First-principles data

| formula | space group | system | theory | remark | result | experiment |
|---|---|---|---|---|---|---|
| InTe | - | two-dimensional (2D) nanosheet | HSE06@PBE | - | electron affinity (EA) 3.9 eV | - |
| Fe$_2$Co$_2$N | #123 | at 10 GPa | optB88-vdW | - | mean density of states in a window of roughly ±0.2 eV centred on E$_F$ 1.014 states/eV per atom; spin polarisation of the electronic states near the Fermi level -19.55 %; largest on-site spin moment 2.142 μ_B | - |
| CoZnO2 | Cm | - | PBEsol | - | ΔH$_f$ -1.0 eV atom⁻¹ | - |
| ordered Ge$_{0.125}$Si$_{0.875}$C | #156 | +2% uniaxial strain along [0001], other dimensions held | GFN1-xTB (tight binding) | - | hole effective mass (harmonic mean over directions) 0.956 m0; energy relative to the unstrained structure 6.061 meV atom⁻¹; uniaxial stress (tension positive) 8.383 GPa | - |
| 2H-GaAs | - | - | PBEsol | - | softest optical mode frequency at q = 0 (negative if unstable) 53.13 cm-1 | - |
| B2 TiRh | Pm-3m | - | PBE | without LO-TO splitting | ω$_{max}$(Γ) 182 cm-1 | - |
| α-LiAlO2 | R-3m | +1% uniaxial strain along [0001] | PBE+D3(BJ) | - | energy relative to the unstrained structure 0.615 meV atom⁻¹; uniaxial stress (tension positive) 2.574 GPa | - |
| FeSi-type RuSi | #198 | - | SCAN | - | calculated band gap 0.3 eV | band gap 0.31 eV (activated resistivity) |